Simulation summary

Crystal	Space group	System	Method	Remark	Result	observed
Ge3Si3N8	Pm	C substituting for N (site 1 of 8), 1 in 16	PBE0@PBE	doubtful	computed widest gap in the density of states around E_F 2.561 eV	-
NbSSe	No. 160	-	PBE+D3(BJ)	-	average volume per atom 20 Å³/atom	-
alpha-Li2O	-	-	MACE-MPA-0+D3(BJ) (machine-learned potential)	-	average volume per atom 8 Å³/atom	volume = 8.18 Å³/atom (diffraction)
(001)-oriented AuInSn surface	No. 12	slab thickness = 11.6 Å	PET-OMAD-S (machine-learned potential)	-	surface formation energy 0.4 J m⁻²	-